Computed values

compound  space group  case  theory  remark  computed band gap [eV]  observed
BaAgSb  P6̄m2, No. 187  -  HSE06  -  0.39  -
PbSi3  Fmm2  on the lattice of SnSi3  mBEEF  doubtful: so small a gap may close between the k-points  0.09  -
ordered In₀.₂₅Al₀.₇₅P  R3m, No. 160  fixed InAl₃As₄ cell  DD-r2SCANH  -  2.36  -
SrNb₂O₆ (strontium metaniobate)  C2/m, No. 12  -  RS-DDH  -  5.99  SrNb2O6 (P21/c): band gap 4.18 eV (powder, UV-vis diffuse reflectance absorption edge)
AuAgIn2O4  P-6m2  at 4 GPa  r2SCAN+SOC  -  0.00  -
Ga₂SeTe₂  R3̄m, No. 166  fixed Sb₂SeTe₂ cell  HSE06  -  0.00  unstrained Ga2SeTe2 (defect zincblende, vacancies without long-range order, F-43m): band gap 1.27 eV (optical transmission and reflectance)
Cd₆Te₅Se  Cm, No. 8  -  AK13  -  1.72  -
LaScP₂  R3̄m, No. 166  -  HSE12s  -  0.00  -